DFT results

CdZn3Se4 (space group Cm) was studied in PET-OMAD-S (machine-learned potential), where its G_Hill equals 22.94 GPa, its Young's modulus (Voigt–Reuss–Hill average) equals 60.87 GPa, its ν (Hill average) equals 0.327, its speed of sound (longitudinal, polycrystalline) equals 4.041 km/s, its transverse wave speed c_T in a polycrystalline solid equals 2.051 km/s and its Debye temperature from elastic constants equals 238.1 K.

Within SevenNet-0 (machine-learned potential), TaRuNiAl (space group P4mm) (remark: doubtful: it relaxed to a cell whose proportions differ from the given one's by over 8%) is found to have a lowest zone-center optical phonon frequency (negative if imaginary) of 94.77 cm-1.

Within GGA-PBEsol, Nb2IrCu (space group Pmm2) is found to have an electronic DOS in a window of about ±0.2 eV centered on the Fermi energy of 0.823 states/eV per atom, a Fermi velocity averaged over the Fermi surface of 3.376 10⁵ m/s, an intraband plasma frequency ω_p (isotropic average) of 4.667 eV and a mean ρ_0 × λ over crystal directions of 9.917 10⁻¹⁶ Ω m².

Ti2InC MAX phase (under 7.5 GPa) was studied in GGA-PBEsol, where its electrical resistivity at 300 K equals 10.2 micro-ohm cm. In experiments on Ti2InC (P63/mmc) at ambient pressure, the resistivity is 20 μΩ cm (300 K).

Within r²SCAN, NbMo3 (space group P4/mmm) is found to have a Debye temperature from elastic constants of 437.1 K.

Within GGA-PBEsol, PbSb2O6 (space group P-31m) (+2% biaxial strain in the (0001) plane) is found to have a CBM effective mass of 0.43 m₀.

Within GGA-PBEsol, HfWN2 (space group P-6m2) is found to have a lowest zone-center optical phonon frequency (negative if imaginary) of 130.2 cm-1.

Within GGA-PBEsol, GaAlN2 (space group R3m) is found to have a hole effective mass (harmonic mean over directions) of 0.499 m₀, a G_Hill of 111.2 GPa, a Young's modulus (Voigt–Reuss–Hill average) of 280.4 GPa, an elastic tensor component C11 of 381.4 GPa and an elastic tensor component C12 of 120.2 GPa.

L12 YPt3 (space group Pm-3m) (+2% (001) biaxial strain) was studied in PET-OMAD-S (machine-learned potential), where its lowest zone-center optical phonon frequency (negative if imaginary) equals 107.2 cm-1.

MgGeO2 (space group R-3m) was studied in SevenNet-0 (machine-learned potential) (remark: without LO-TO splitting), where its highest optical phonon frequency at Γ equals 647 cm-1.

wurtzite zinc telluride (space group P63mc) (-3.6% biaxial strain in (0001), no Poisson relaxation) was studied in AM05, where its strain-induced change in total energy equals 29.39 meV/atom.

NaCl-type lithium hydride (under 10 GPa) was studied in GW (G₀W₀@LDA), where its computed E_g equals 4.40 eV.

Within GGA-PBE, TiWMoAl (space group F-43m) (remark: without LO-TO splitting) is found to have a highest optical phonon frequency at Γ of 328 cm-1.

NaCl (sodium chloride) ([110] axis strained by +1.6%, remaining dimensions unchanged) was studied in PET-OMat-S (machine-learned potential), where its strain-induced change in total energy equals 0.739 meV/atom and its applied uniaxial stress (σ > 0 for tension) equals 0.620 GPa.

Ga2AlP2Sb (space group I-4m2) was studied in PET-OMAD-S (machine-learned potential), where its elastic tensor component C44 equals 46.34 GPa, its ν (Hill average) equals 0.276, its hardness (Vickers, empirical estimate) equals 5.381 GPa, its speed of sound (longitudinal, polycrystalline) equals 5.201 km/s, its transverse wave speed c_T in a polycrystalline solid equals 2.893 km/s and its Debye temperature from elastic constants equals 338.5 K.

Within optB88-vdW, ZrNbC (space group R3m) (remark: doubtful: it includes the strain energy of another functional's geometry) is found to have a formation enthalpy of -0.60 eV atom⁻¹.

Within GGA-PBEsol, wurtzite cadmium sulphide (space group P63mc) (under 2 GPa) is found to have a ΔV/V of -2.971 %.

Within PET-OMAD-S (machine-learned potential), CdPbSe2 (space group P-4m2) is found to have a lowest zone-center optical phonon frequency (negative if imaginary) of 33.59 cm-1.

HfNiSi (space group F-43m) was studied in DFT-LDA (remark: without LO-TO splitting), where its highest optical phonon frequency at Γ equals 316 cm-1.

NbAlC2 (space group P3m1) was studied in r²SCAN, where its mean atomic volume equals 12.5 Å³ per atom.

Within GGA-PBEsol, LiI (lithium iodide) (space group Fm-3m) (uniaxial strain ε = -1% along [001]) (remark: without LO-TO splitting) is found to have a highest optical phonon frequency at Γ of 185 cm-1. Experiment gives LiI (Fm-3m) a highest zone-centre phonon of 144 cm⁻¹ (film, far-infrared transmission).

kotulskite (palladium monotelluride) (space group P63/mmc) (+0.75% (0001) biaxial strain) was studied in GGA-PBEsol, where its lattice constant a equals 4.191 Å, its cell parameter along the c axis equals 5.572 Å, its density equals 9.171 g/cm³, its mean nearest-neighbour distance equals 2.789 Å, its shortest bond length from Te to its first coordination sphere equals 2.792 Å and its largest Te–ligand distance in the first coordination shell equals 2.792 Å. Experiment gives unstrained PdTe (NiAs type, P63/mmc) a = 4.152, c = 5.672 Å (298 K). Experiment gives unstrained PdTe (kotulskite, nickeline type, P63/mmc) a density of 9.18 g/cm³.

Within PBEsol0, GaAl2N3 (space group P3m1) is found to have a computed E_g of 4.95 eV. As measured, GaAl2N3 (alloy, P63mc) has a band gap of 4.87 eV (film, optical transmittance and reflectance).

L12 Pd3Pb was studied in PBEsol+SOC, where its computed E_g equals 0.00 eV.

BaCu2S2 (space group I4/mmm) was studied in GLLB-SC, where its computed E_g equals 2.06 eV. In experiments on BaCu2S2 (α, Pnma), the band gap is 2.3 eV.

CoCuAl3 (space group P3m1) was studied in GGA-PBE, where its electronic DOS in a window of about ±0.2 eV centered on the Fermi energy equals 0.284 states/eV per atom.

TiSi3C4 (space group P-4m2) (+2% biaxial strain in the (001) plane) was studied in GGA-PBEsol, where its transverse wave speed c_T in a polycrystalline solid equals 5.508 km/s and its Debye temperature from elastic constants equals 815.4 K.

antiperovskite potassium auride oxide was studied in GGA-PBEsol, where its lowest zone-center optical phonon frequency (negative if imaginary) equals 45.62 cm-1.

ScGaN2 (space group P3m1) (+2% biaxial strain in (0001), no Poisson relaxation) was studied in GGA-PBEsol, where its CBM effective mass equals 0.20 m₀.

Within PET-OMat-S (machine-learned potential), TiF2 (titanium difluoride) (space group Fm-3m) is found to have a mean atomic volume of 11.7 Å³ per atom. In experiments on it, the volume is 11.42 Å³/atom (diffraction).

Within GFN1-xTB (tight binding), Ag4Br3Cl (space group Pm-3m) is found to have a B_0 of 55 GPa.

Within PET-MAD-S 1.6 (machine-learned potential), MgO (magnesium oxide) (under 1.5 GPa) is found to have a mean atomic volume of 9.2 Å³ per atom. Experiment gives MgO (Fm-3m) at ambient pressure a volume of 9.34 Å³/atom (296 K, diffraction).